La2SnN (R-3m) was studied in HSE (remark: doubtful: it includes the strain energy of another functional's geometry), where its ΔH_f equals -1.04 eV atom⁻¹.
Cu₂Ag (P6₃/mmc) was studied in r²SCAN, where its ab-plane electron-phonon resistivity at 300 K equals 2.751 μΩ cm, its phonon-limited resistivity along the c axis at 300 K equals 2.927 μΩ cm, its λ equals 0.185 and its electron MFP at 300 K equals 29.26 nm.
Within HSE, CdCaAsH (P6₃mc) (under uniaxial strain of +1% in the [112̄0] direction) is found to have a V/N of 20.5 A^3/atom.
Within r²SCAN, GaAl2As3 (C2221) is found to have a direction-averaged hole mass m_h (harmonic mean) of 0.222 m_e, a G_Hill of 45.92 GPa, an E_Hill of 114.5 GPa, an isotropic Poisson ratio (VRH) of 0.246 and an empirically estimated Vickers hardness of 6.934 GPa.
Within HSE, kesterite CdCu₂GeSe₄ is found to have a ΔH_f of -0.46 eV atom⁻¹.
CuAu₂SrGe (Imm2) was studied in HSE, where its ΔH_f equals -0.40 eV atom⁻¹.
Within SevenNet-0 (machine-learned potential), Zn₄OTeS₂ (P4̄2m) is found to have a ΔH_f of -0.73 eV atom⁻¹.
NbHfZrN₃ (P3m1) (biaxially strained by -0.75% in the (0001) plane) was studied in r²SCAN, where its lowest zone-center optical phonon frequency (negative if imaginary) equals 120.3 cm⁻¹.
Within DFT-LDA, Ca2Zn4S2TeSe3 (C2) is found to have a CBM effective mass of 0.15 m_e.
Al₂GaInN₄ (P4̄2m) was studied in AM05, where its CBM effective mass equals 0.20 m_e.
Within HSE06+D3(BJ), Mo₂VS₅Se (P3m1) is found to have a largest on-site spin moment of 1.031 Bohr magnetons.
3R-MoS₂ (under uniaxial strain of +2% in the [0001] direction) was studied in GFN1-xTB (tight binding) (remark: doubtful: it relaxed to a cell whose proportions differ from the given one's by over 8%), where its V/N equals 18.1 A^3/atom. When unstrained MoS2 (R3m) is measured, the volume is 17.61 Å³/atom (diffraction).